Computed values

Formula & Symmetry & Case & Functional & Remark & CBM effective mass [m₀] & experiment \\
\hline
NaLiSiH$_6$ & F$\bar{4}$3m & - & PBEsol & - & 0.47 & - \\
ordered ZnS$_{0.6}$Se$_{0.2}$Te$_{0.2}$ & Imm2 & - & PBEsol & - & 0.13 & - \\
BaAg$_2$O$_2$ & I4$_1$/amd & - & PBEsol & doubtful: the differences between the cells may be largely numerical noise or rounding & 0.97 & - \\
YAlBN$_3$ & P3m1 & - & AM05 & - & 0.28 & - \\
Tl$_2$SnCl$_6$ & Fm$\bar{3}$m & - & r²SCAN & - & 0.48 & - \\
WMoS4 & C2/m & at 1.5 GPa & GFN1-xTB (tight binding) & - & 1.02 & - \\
HfZrGeTiO8 & I-4 & - & RPBE & - & 2.83 & - \\
NaBiO$_2$ & R$\bar{3}$m & - & PBEsol & - & 0.34 & - \\
ScZnInO$_4$ & R3m & +3% [0001]/[1$\bar{1}$00] shear strain & PBE & - & 0.26 & - \\
LiAgP$_2$S$_6$ & C2 & - & PBEsol & - & 1.67 & - \\
KScZr2O6 & Amm2 & - & PBE & - & 1.65 & - \\
MgS & P6$_3$mc & - & LDA & - & 0.25 & - \\
orthorhombic MgSiN$_2$ & - & (001) biaxial strain, ε = -0.8% & PBEsol+D3 & - & 0.34 & - \\
In2GaAl2P5 & Cm & -1% biaxial strain in the (001) plane & AM05 & - & 0.35 & - \\
zinc-blende CdSe & F-43m & -1% biaxial strain in the (001) plane & r²SCAN+rVV10 & - & 0.09 & CdSe (F-43m): electron mass = 0.119 m_e (film, doped, 10.5 nm, 4.2 K, cyclotron resonance) \\
Sc$_2$BAl$_3$N$_6$ & Cm & - & PBEsol & - & 1.78 & - \\